DFT results

Compound, Space group, Case, experimental value, Theory, Atomic volume [A^3/atom]
Co2PtTiSi2, "P-4m2, #115", -, -, PET-OMat-S (machine-learned potential), 15
LaCoIn4, "Cmcm, #63", -, -, SevenNet-l3i5 (machine-learned potential), 23
IrCuAl2, "Cmme, #67", -, -, SevenNet-0 (machine-learned potential), 14
LaTiNO2, "I2_12_12_1, #24", (001) in-plane biaxial strain of +3%, -, DFT-PBEsol, 13
ZnSiP2, "Pna2_1, #33", -, -, DFT-PBEsol, 19
Cu2Te2Se, C2/m, -, -, DFT-r2SCAN, 22
Bi2S3, P-421c, -, Bi2S3 (Pnma): volume = 25.35 Å³/atom (diffraction), DFT-PBEsol, 27
Na2SnS2Te, "Imm2, #44", -, -, DFT-r2SCAN, 32
Y2CoNi4Si3, P-4m2, -2% uniaxial strain along [100], -, SOGGA, 14
CuAl2, "I4/mmm, #139", -, CuAl2 (I4/mcm): volume = 14.96 Å³/atom (diffraction), HISS, 14
BiTe, "Fm-3m, #225", -, volume = 33.85 Å³/atom (diffraction), SCAN, 33
Ba2VInAl2S8, P-42m, -, -, r2SCAN+rVV10, 27
BaBiSbO6, "P312, #149", -, -, SevenNet-0 (machine-learned potential), 17
Ba3SnTe4, "Pmm2, #25", -, -, DFT-PBEsol, 40
YNi4SnAl2, "R-3m, #166", -, -, DFT-HSE06, 15
MoSeTe, "Cm, #8", (100) in-plane biaxial strain of -0.5%, -, r2SCAN+rVV10, 23